| compound | symmetry | case | functional | remark | result | lab value |
|---|---|---|---|---|---|---|
| orthorhombic BaZn2As2 | - | r2SCAN-optimized structure | QSGW | - | calculated smallest direct gap 1.15 eV | - |
| spinel Er2CdS4 | - | - | HSE06+D3 | 4f levels left out | calculated bandgap 2.06 eV | optical gap = 1.8 eV (spinel, approximate, optical absorption) |
| CdCl2-type FeCl2 | - | - | DFT-HSE06 | in its own antiferromagnetic order | net magnetic moment μ 0.00 μ_B/atom | saturation moment per atom = 1.467 μB (single crystal, in a saturating field, 4.2 K, saturation magnetisation above the metamagnetic transition) |
| CsBa2SnS4Cl | P21/c | geometry: r2SCAN-rVV10 | DD-r2SCANH with spin-orbit coupling | - | calculated bandgap 4.67 eV | CsBa2SnS4Cl (α, monoclinic): band gap = 2.6 eV |
| spinel ZnCr2Se4 | - | - | revTPSS | - | calculated bandgap 0.22 eV | optical gap = 1.28 eV (spinel, absorption edge) |
| AlB2-type YB2 | - | - | B3LYP | - | lattice parameter a 3.306 Å; unit-cell edge length c 3.884 Å | a = 3.298, c = 3.843 Å (hexagonal) |
| fluorite-type LaH2 | - | - | DFT-r2SCAN | - | formation enthalpy -0.74 eV atom⁻¹ | formation enthalpy = -190 kJ/mol |
| CsCl-type LaMg | - | - | DFT-PBE | - | lattice parameter a 3.967 Å | a = 3.965 Å (CsCl type, 298 K) |